Calculated properties

PtNiCuAl$_{3}$ (No. 38) by MACE-MPA-0 (machine-learned potential) -> formation energy -0.51 eV/atom
Cs4Au2HCl (P2/m) by AM05 (remark: doubtful: it includes the strain energy of another functional's geometry) -> formation energy -0.57 eV/atom
CaNiSi$_{2}$ (No. 166) by MS1 -> formation energy -0.45 eV/atom
Ta$_{2}$CSb (No. 194) by GGA-PBEsol -> formation energy -0.38 eV/atom
Bi$_{2}$STeI$_{2}$ (No. 156) by optPBE-vdW -> formation energy -0.57 eV/atom
Ba4SbTe2Br (I4/mmm) by r2SCAN+D3(BJ) -> formation energy -2.00 eV/atom
Ta$_{3}$VCr$_{8}$ (No. 115) by PET-OMat-S (machine-learned potential) -> formation energy -0.08 eV/atom
C$_{4}$Nb$_{5}$Mo$_{3}$ (No. 8) by vdW-DF-cx (remark: doubtful: it includes the strain energy of another functional's geometry) -> formation energy -0.44 eV/atom
CaPt$_{3}$Cu$_{2}$ (No. 191) by LAK -> formation energy -0.59 eV/atom
CaTiZnGa (No. 216) by GGA-PBEsol -> formation energy -0.12 eV/atom
LaLi$_{5}$F$_{8}$ (No. 119) by HSE -> formation energy -3.33 eV/atom
AuZrAsO$_{5}$ (No. 15) by HSE -> formation energy -1.77 eV/atom
BaSrIr$_{4}$Ge$_{4}$ (No. 65) by r²SCAN -> formation energy -0.69 eV/atom
Sc$_{8}$In (No. 139) by r2SCAN+SOC (remark: doubtful: it includes the strain energy of another functional's geometry) -> formation energy -0.11 eV/atom
MgIn$_{2}$Se$_{2}$Te$_{2}$ (No. 1) by r²SCAN -> formation energy -0.78 eV/atom
YSc$_{2}$Ni$_{3}$ (No. 123) by PET-OMat-S (machine-learned potential) -> formation energy -0.45 eV/atom
ordered GaAs$_{0.75}$P$_{0.25}$ (No. 215) by GGA-PBEsol -> formation energy -0.33 eV/atom
PNO (No. 81) by HSE (remark: doubtful: it includes the strain energy of another functional's geometry) -> formation energy -1.20 eV/atom; vs expt.: PNO (alloy, I-42d): formation enthalpy = -371.7 kJ/mol (298 K, high-temperature solution calorimetry in sodium molybdate melt)
Rb$_{2}$NaRhBr$_{6}$ (No. 164) by LDA -> formation energy -1.47 eV/atom
BeMg$_{2}$CdTe$_{4}$ (No. 111) by SCAN (remark: doubtful: it includes the strain energy of another functional's geometry) -> formation energy -0.69 eV/atom
ordered Ga$_{0.4}$Al$_{0.6}$Sb (No. 44) by GGA-PBEsol -> formation energy -0.11 eV/atom
V3Co2Ir (C2/m) by RPA@r2SCAN -> formation energy -0.23 eV/atom
ScYAl$_{2}$N$_{4}$ (No. 10) by MACE-MPA-0+D3(BJ) (machine-learned potential) -> formation energy -1.55 eV/atom
Ta3NbCr2 (P4/mmm) by HSE -> formation energy 0.30 eV/atom
NaGaSbH (No. 156) by GGA-PBEsol -> formation energy -0.23 eV/atom
ZnZr$_{2}$Sn (No. 139) by GGA-PBEsol -> formation energy -0.45 eV/atom
MgVPd2 (P4/mmm) by optB86b-vdW (remark: doubtful: it includes the strain energy of another functional's geometry) -> formation energy -0.40 eV/atom
Ti$_{2}$GaN (No. 160) by MACE-MPA-0 (machine-learned potential) -> formation energy -1.22 eV/atom
SrLaCu2Sb2 (P-3m1) by LDA -> formation energy -0.77 eV/atom
MgCd$_{2}$Hg$_{2}$Te$_{5}$ (No. 44) by HSE -> formation energy -0.56 eV/atom
Ba$_{2}$SnPbO$_{6}$ (No. 225) by r2SCAN+D3(BJ) (remark: doubtful: it includes the strain energy of another functional's geometry) -> formation energy -2.24 eV/atom
Rb$_{2}$Mg$_{2}$PBi (No. 99) by GGA-PBEsol -> formation energy -0.53 eV/atom